First-principles data

Cu1 F6 Hf1 in R-3 by MACE-MPA-0 (machine-learned potential) (remark: without LO-TO splitting) => highest zone-center phonon frequency 608 cm⁻¹
Au3 Nb1 in Pmmn by PBEsol (remark: without LO-TO splitting) => highest zone-center phonon frequency 190 cm⁻¹
C10H15N3S8 in P1 by rVV10 (remark: without LO-TO splitting) => highest zone-center phonon frequency 3270 cm⁻¹
Br1 Cs1 I1 Rb1 in P4/mmm, -1% uniaxial deformation along [100] by PET-OMAD-S (machine-learned potential) (remark: without LO-TO splitting) => highest zone-center phonon frequency 83 cm⁻¹
Ca2MgAsN in P4/mmm by PBEsol (remark: without LO-TO splitting) => highest zone-center phonon frequency 547 cm⁻¹
C9H6FNO3Te in P-1 by r²SCAN+D3(BJ)-ATM (remark: without LO-TO splitting) => highest zone-center phonon frequency 3258 cm⁻¹
Ag2 Al1 Ga1 S4 in I-4 by PET-MAD-S 1.6+D3(BJ) (machine-learned potential) (remark: without LO-TO splitting) => highest zone-center phonon frequency 430 cm⁻¹
Br2 Cu2 I2 Zn1 in P1 by HSE06 (remark: without LO-TO splitting) => highest zone-center phonon frequency 193 cm⁻¹
Ge1 Ni2 Si1 in Fm-3m, under 4 GPa pressure by PBEsol (remark: without LO-TO splitting) => highest zone-center phonon frequency 242 cm⁻¹
Al4 Ge1 O14 Si3 in R-3m by MACE-MPA-0 (machine-learned potential) (remark: without LO-TO splitting) => highest zone-center phonon frequency 1210 cm⁻¹
S4 Sc5 Se1 in R-3m by MACE-MPA-0 (machine-learned potential) (remark: without LO-TO splitting) => highest zone-center phonon frequency 304 cm⁻¹
Bi2 S1 Sc2 Tl2 in I4/mmm by rVV10 (remark: without LO-TO splitting) => highest zone-center phonon frequency 413 cm⁻¹
Au1 Co1 Sn2 in P-3m1 by vdW-DF (remark: without LO-TO splitting) => highest zone-center phonon frequency 179 cm⁻¹
Ga2 In1 Sb3 in Imm2 by PET-OMat-S (machine-learned potential) (remark: without LO-TO splitting) => highest zone-center phonon frequency 201 cm⁻¹
Sc2 Zn1 in I4/mmm by MACE-MPA-0 (machine-learned potential) (remark: without LO-TO splitting) => highest zone-center phonon frequency 151 cm⁻¹
Ag3 Mo5 in Cmm2 by EAM (force field) (remark: without LO-TO splitting) => highest zone-center phonon frequency 277 cm⁻¹
In6 Pb1 Sr2 in P-3m1 by MACE-MPA-0 (machine-learned potential) (remark: without LO-TO splitting) => highest zone-center phonon frequency 111 cm⁻¹
As1 O3 Sc1 in R3m by r²SCAN+D3(BJ) (remark: without LO-TO splitting) => highest zone-center phonon frequency 756 cm⁻¹
Bi1 S3 Y4 in I4/mmm by HSEsol (remark: without LO-TO splitting) => highest zone-center phonon frequency 342 cm⁻¹
Li2RhGa in F-43m, +2.4% biaxial strain in the (001) plane by N12 (remark: doubtful: the differences between the cells may be largely numerical noise or rounding; without LO-TO splitting) => highest zone-center phonon frequency 488 cm⁻¹
Hg3 Mg2 Te7 Zn2 in R3m by SevenNet-0+D3(BJ) (machine-learned potential) (remark: without LO-TO splitting) => highest zone-center phonon frequency 266 cm⁻¹
Br3 H2 I1 Sc2 in P3m1 by PET-MAD-S 1.6+D3(BJ) (machine-learned potential) (remark: without LO-TO splitting) => highest zone-center phonon frequency 998 cm⁻¹
Ir3 O6 Rb1 in C2/m by PET-OMat-S (machine-learned potential) (remark: without LO-TO splitting) => highest zone-center phonon frequency 552 cm⁻¹
Hf3 N1 V1 in Pm-3m by PET-OMat-S (machine-learned potential) (remark: without LO-TO splitting) => highest zone-center phonon frequency 563 cm⁻¹
Ag7 Al1 in I4/mmm by PET-OMAD-S (machine-learned potential) (remark: without LO-TO splitting) => highest zone-center phonon frequency 208 cm⁻¹
N2 S1 Ti2 in Cmc21, -2% uniaxial deformation along [001] by r2SCAN (remark: without LO-TO splitting) => highest zone-center phonon frequency 788 cm⁻¹
Al1 In6 N5 Sb2 in R3m by PET-OMAD-S (machine-learned potential) (remark: without LO-TO splitting) => highest zone-center phonon frequency 605 cm⁻¹
Ca1 Co1 Ir1 La1 in Amm2 by PET-OMat-S (machine-learned potential) (remark: without LO-TO splitting) => highest zone-center phonon frequency 285 cm⁻¹
Ba6 Mn2 N6 O1 in R-3 by r2SCAN (remark: without LO-TO splitting) => highest zone-center phonon frequency 836 cm⁻¹
Ti2MnPt2CuIn2 in P-4m2 by PBEsol (remark: without LO-TO splitting) => highest zone-center phonon frequency 233 cm⁻¹
Ta4Al23 in P63/mmc by PBEsol (remark: without LO-TO splitting) => highest zone-center phonon frequency 430 cm⁻¹
4H-Ge, [0001]–[11-20] shear strain: +3% by Tersoff (force field) (remark: without LO-TO splitting) => highest zone-center phonon frequency 336 cm⁻¹ [experimental value: Ge (Fd-3m): highest zone-centre phonon 300 cm⁻¹ (at room temperature, by Raman spectroscopy, on intrinsic Ge)]